First-principles data

Within r2SCAN, monoclinic BaGd2Si3O10 (No. 11) is found to have a ratio of bulk to shear moduli (K/G) of 2.70, a speed of longitudinal sound waves of 5.15 km/s, a transverse speed of sound of 2.56 km/s, a mean sound speed of 2.87 km/s, a ΘD of 356 K and a minimum lattice thermal conductivity of 0.99 W m-1 K-1.

Within r2SCAN, tetragonal LiPuN2 (No. 141) is found to have a magnitude of e²qQ/h at the N site of 0.773 MHz and a highest N NQR frequency of 0.606 MHz.

Cr4Si4O13 (P-1) was studied in r2SCAN+U, where its n-type DOS effective mass equals 7.7 mₑ, its electron effective density of states (Nc) at 300 K equals 5.4e+20 per cm³, its ΔE to next CB (same spin) equals 0.02 eV, its hole density-of-states effective mass equals 21 mₑ, its VB effective density of states at 300 K equals 2.4e+21 per cm³ and its splitting between the top valence band and the next same-spin band equals 0.00 eV.

Within r2SCAN, tetragonal Y2Ir5GeB2 (No. 127) is found to have an average Bader charge of Y of 1.75 e, an average Bader charge of Ir of -0.75 e, an average Bader charge of Ge of 0.33 e and an average Bader charge of B of -0.04 e.

Within r2SCAN, η2-CuAl is found to have an interband imaginary permittivity ε″ at 0.5 eV of 35, an interband imaginary permittivity ε″ at 0.75 eV of 23, an interband imaginary permittivity ε″ at 1 eV of 17, an interband imaginary permittivity ε″ at 1.25 eV of 15, an interband imaginary permittivity ε″ at 1.5 eV of 16 and an interband imaginary permittivity ε″ at 2 eV of 19.

tetragonal LaTi2Ga4 (No. 139) was studied in r2SCAN, where its average Bader charge of La equals 1.32 e, its average Bader charge of Ti equals 0.99 e and its average Bader charge of Ga equals -0.82 e.

tetragonal Sr4SiP4 (No. 137) was studied in r2SCAN+rVV10, where its energy separation between the two highest valence bands equals 0.00 eV.

Within r2SCAN with spin–orbit coupling, orthorhombic germanous oxide (GeO) (No. 44) is found to have a VB spin splitting of 2 meV and a spin splitting ΔCB of 64 meV.

rhombohedral Au2AlBi (No. 166) was studied in r2SCAN, where its first-neighbor distance r(Au–Al) equals 2.61 angstrom and its first-neighbor distance r(Au–Bi) equals 3.08 angstrom.

AlW3O8 (P-1) was studied in r2SCAN+U shifted to the HSE06 gap, where its long-wavelength index of refraction equals 2.60, its electronic contribution to the dielectric constant equals 6.75, its real refractive index (589 nm) equals 2.79, its Δn (long-wavelength limit) equals 0.251, its refractive-index anisotropy at 589 nm equals 0.637 and its direct absorption onset at α = 1 μm⁻¹ equals 1.19 eV.

Within r2SCAN+rVV10, antimonselite (diantimony triselenide) is found to have a shear modulus μ of 14.1 GPa, a tensile modulus of 35.9 GPa, a Poisson's ratio (μ) of 0.27, a ρ_calc of 5.74 g/cc, a bulk modulus of 24.0 GPa and a universal anisotropy of 2.0. As measured, it has a density of 5.81 g/cm³ (300 K) and a bulk modulus of 32.7 GPa (powder, pressure-volume equation of state).

tetragonal Tm2Au2Sn (No. 136) was studied in r2SCAN, where its average Bader charge of Tm equals 1.69 e, its average Bader charge of Au equals -1.48 e and its average Bader charge of Sn equals -0.42 e.

triclinic RbGdP2S6 (No. 2) was studied in r2SCAN+rVV10, where its S 3p orbital occupancy per atom equals 4.6 and its occupied S 3p band center relative to the valence band maximum equals -2.19 eV.

monoclinic Sc2Ni2Ga (No. 15) was studied in r2SCAN, where its Ga 4p orbital occupancy per atom equals 2.8 and its barycentre of the filled part of the Ga 4p band referenced to the Fermi energy equals -2.87 eV.

Within r2SCAN, rhombohedral FeAgZn2 (No. 166) is found to have a bare conduction-electron plasma energy Ep of 4.69 eV, a lowest bare plasma energy over all polarisations of 2.98 eV, an energy of the lowest plasmon mode of 11.00 eV, a negative of the ratio of the real to the imaginary part of the permittivity at 633 nm of 0.57, a percentage of solar radiation absorbed by an opaque slab of 30 % and a daylight transmittance of a 10 nm film of 26 %.

Within r2SCAN+rVV10, monoclinic K3LiU2Te6 (No. 12) is found to have a m(U) of 2.23 μB.

Within HSE06, orthorhombic RbNa(NH2)2 (No. 62) is found to have a calculated energy gap of 3.55 eV.

Within r2SCAN, Y2Au7Al12 (P-3) is found to have a Fermi-level density of states of 0.30 per eV per atom.

Within r2SCAN+U, monoclinic Ba3Fe2Ta6O21 (No. 15) is found to have a cell volume per atom of 13.5 Å3/atom.

Within r2SCAN, trigonal LiYb3Cd2 (No. 164) is found to have an unscreened plasma frequency of 3.44 eV, a vF,rms of 3.45 ×10⁵ m/s, an interconnect figure of merit ρλ of 15.9 ×10⁻¹⁶ Ω m², a smallest principal plasma frequency of 3.39 eV, a highest plasma frequency ωp in any direction of 3.54 eV and a best-axis ρλ of 15.4 ×10⁻¹⁶ Ω m².

Within r2SCAN+rVV10, triclinic C38H30N2O2 (No. 2) is found to have an E_above_hull of 205 meV per atom, an E_coh of 5.27 eV/atom and a ρ_calc of 1.34 g/cc.

Within r2SCAN+U, triclinic MnCr2VO6 (No. 1) is found to have an elastic stiffness C45 of 2.9 GPa, an elastic stiffness C46 of 1.7 GPa and an elastic stiffness C56 of -7.0 GPa.

Within r2SCAN+rVV10, monoclinic In4AlS6 (No. 9) is found to have an average Bader charge of In of 1.08 e, an average Bader charge of Al of 2.34 e and an average Bader charge of S of -1.11 e.

tetragonal NaSrNb2O6F (No. 119) was studied in r2SCAN shifted to the HSE06 gap, where its refractive index perpendicular to the c axis at 589 nm equals 1.95 and its refractive index n in the crystallographic c direction at λ = 589 nm equals 1.91.

Within r2SCAN, orthorhombic La2Pd3Ga (No. 69) is found to have an average Bader volume of La of 22.1 Å^3, an average Bader volume of Pd of 24.4 Å^3 and an average Bader volume of Ga of 18.9 Å^3.

orthorhombic YCoOs (No. 74) was studied in r2SCAN with spin–orbit coupling, where its cobalt orbital moment m_orb for S ∥ a equals 0.110 μB and its orbital magnetic moment of cobalt with spins along the b axis equals 0.108 μB.

Within r2SCAN shifted to the HSE06 gap, cubic Np3PuO8 (No. 221) is found to have an α_dir(589 nm) of 0.00 per μm and an ideal solar cell efficiency for a 0.5 μm thick absorber with direct absorption only of 16.1 %.

Within r2SCAN, hexagonal Sm2Zn6Ge3 (No. 189) is found to have an interband imaginary permittivity ε″ at 3 eV of 22 and an interband imaginary permittivity ε″ at 5 eV of 8.3.

CsMnScCl6 (P312) was studied in r2SCAN+U+rVV10, where its VB effective density of states at 300 K equals 8.5e+20 per cm³, its splitting between the top valence band and the next same-spin band equals 0.00 eV and its absolute VBM↑–VBM↓ separation equals 1.06 eV.

Within r2SCAN, Y2ScAgO (P4/mmm) is found to have a principal EFG component Vzz at the Y site of -0.89 ×10²¹ V/m², a (Vxx − Vyy)/Vzz at the Y site of 0.63, a principal EFG component Vzz at the Sc site of -4.66 ×10²¹ V/m², a (Vxx − Vyy)/Vzz at the Sc site of 0.00, a magnitude of e²qQ/h at the Sc site of 24.8 MHz and a highest Sc NQR frequency of 5.31 MHz.

Within r2SCAN, tetragonal CoZn8 (No. 139) (remark: metallic, and in good metals electrons carry most of the heat) is found to have a ratio of bulk to shear moduli (K/G) of 3.49, a speed of longitudinal sound waves of 4.23 km/s, a transverse speed of sound of 1.92 km/s, a mean sound speed of 2.17 km/s, a ΘD of 272 K and a minimum lattice thermal conductivity of 0.80 W m-1 K-1.

triclinic Sr3Te4O11 (No. 2) was studied in r2SCAN, where its average Bader volume of Sr equals 16.9 Å^3, its average Bader volume of Te equals 19.9 Å^3 and its average Bader volume of O equals 15.6 Å^3.